How well do first-principles methods describe KCrS2O8 (P-3)?

Lattice constant a: calculated: DFT (PBEsol) 4.765 Å; r2SCAN meta-GGA 4.77 Å; HSE06 hybrid DFT 4.799 Å | lab: 4.756 Å (298 K, neutron powder diffraction); 4.746 Å (1.4 K, neutron powder diffraction)
Net moment: calculated: DFT (PBEsol) 0.25 μB/atom; r2SCAN+U 0.25 μB/atom; HSE06 hybrid DFT 0.25 μB/atom; DD-r2SCANH 0.25 μB/atom; WC 0.25 μB/atom; OFR2 0.25 μB/atom; PBEsol+U+SOC 0.25 μB/atom; r2SCAN meta-GGA 0.25 μB/atom; PBEsol+U 0.25 μB/atom | lab: 0.25 μB (saturation moment per atom, powder, 1.8 K, magnetisation against field)
Lattice constant c: calculated: r2SCAN meta-GGA 8.02 Å; HSE06 hybrid DFT 8.249 Å; DFT (PBEsol) 8.053 Å | lab: 8.048 Å (298 K, neutron powder diffraction); 7.971 Å (1.4 K, neutron powder diffraction)